Simulation summary

compound & symmetry & system & expt. & functional & remark & result \\
\hline
trigonal BiI4Sb3Te4 & P3m1, trigonal & - & - & MS1 & - & electron effective mass m* 0.62 m₀ \\
rhombohedral AlN2Sc & R3m, rhombohedral & P = 3 GPa & - & DFT-PBEsol & - & volume per atom 12.1 Å³/atom \\
TlHSiF6 & P1 & - & - & DFT-PBEsol & - & ΔHf -2.55 eV/atom \\
cubic Fe2GaTi & Fm-3m, cubic & - & - & DFT (LDA) & - & N(E) within ~0.2 eV of EF 0.961 states/eV per atom; mean Fermi speed 1.998 10⁵ m/s; spin polarization near EF -61.48 %; largest local spin magnetic moment μ_spin 0.466 Bohr magnetons \\
monoclinic Au5Ir2 & C2/m, monoclinic & - & - & PET-OMAD-S (machine-learned potential) & - & ΔHf 0.30 eV/atom \\
rhombohedral Ga3N8Sc5 & R-3m, rhombohedral & - & - & DFT-PBEsol & without LO-TO splitting & maximum zone-center phonon frequency (no LO-TO splitting) 671 cm-1 \\
cubic AsCu3Se4 & P-43m, cubic & - & - & DFT-r2SCAN & - & N(E) within ~0.2 eV of EF 0.370 states/eV per atom \\
rhombohedral Ge2Y3 & R-3m, rhombohedral & - & - & optB88-vdW & - & volume per atom 29.0 Å³/atom \\
PtNiO4 & P2/m & - & - & rVV10 & - & volume per atom 11.1 Å³/atom \\
Pd2Cu3In & P-62m & - & - & DFT (LDA) & - & N(E) within ~0.2 eV of EF 0.361 states/eV per atom \\
YTeH & P-6m2 & -3.6% uniaxial strain along [0001], other dimensions held & - & MS-PBEl & - & calculated direct gap Eg,dir 1.692 eV \\
w-BN & P63mc & +2.25% shear strain between [1-100] and [11-20] & - & DFT-HSE06 & - & lowest q = 0 optical phonon frequency ν_opt (minus sign if imaginary) 486.6 cm-1 \\
cubic Nb3Ru & Pm-3n, cubic & - & - & DFT-r2SCAN & - & crystallographic density Dx 9.291 g cm⁻³; nearest-neighbor distance averaged over all atoms 2.646 Å; length of lattice vector a 5.139 Å; average nearest-neighbor distance around Ru (CN = 12) 2.873 Å \\
rhombohedral Hf2N2Zr & R3m, rhombohedral & - & - & DFT-r2SCAN & - & room-temperature resistivity 96.5 μΩ·cm \\
orthorhombic GaRu3Sc2 & Cmmm, orthorhombic & - & - & DFT-r2SCAN & - & crystallographic density Dx 8.389 g cm⁻³; nearest-neighbor distance averaged over all atoms 2.667 Å; length of lattice vector a 4.326 Å; unit cell dimension b 13.18 Å; c 3.213 Å; average nearest-neighbor distance at the 8-coordinate Ga site 2.676 Å \\
anatase TiO2 & I41/amd & +1.6% biaxial strain in the (001) plane, other dimensions held & unstrained TiO2 (anatase, I41/amd): band gap = 3.2 eV & DFT-HSE06 & - & calculated band gap 3.46 eV \\
rhombohedral S8Ti3Zr & R-3m, rhombohedral & - & - & DFT-r2SCAN & - & Debye temperature (elastic) 381.0 K \\
SnTaNbO6 & Cm & -1% biaxial strain in the (001) plane & - & DFT-r2SCAN & - & volume per atom 14.8 Å³/atom \\
rock-salt NaBr & Fm-3m & at 1.5 GPa & NaBr (Fm-3m) at ambient pressure: volume = 26.64 Å³/atom (diffraction) & DFT-PBEsol & - & volume per atom 24.5 Å³/atom \\
RhCuAl4 & P3m1 & - & - & DFT-HSE06 & doubtful: it includes the strain energy of another functional's geometry & ΔHf -0.18 eV/atom \\
trigonal MgS4Se2Zn5 & P3m1, trigonal & -1% (0001) biaxial strain & - & DFT-r2SCAN & without LO-TO splitting & maximum zone-center phonon frequency (no LO-TO splitting) 398 cm-1 \\
hexagonal Ba2Cl6Mg & P-62m, hexagonal & - & - & DFT-r2SCAN & doubtful: two programs disagree under PBEsol & birefringence Δn (ne − no) -0.026 \\
tetragonal Nb2WZr & P4/mmm, tetragonal & - & - & vdW-DF-cx & - & volume per atom 18.1 Å³/atom \\
monoclinic Cu2O4SnZn & C2/m, monoclinic & - & - & r2SCAN+D3(BJ) & doubtful & hole effective mass (harmonic mean over directions) 2.691 m₀ \\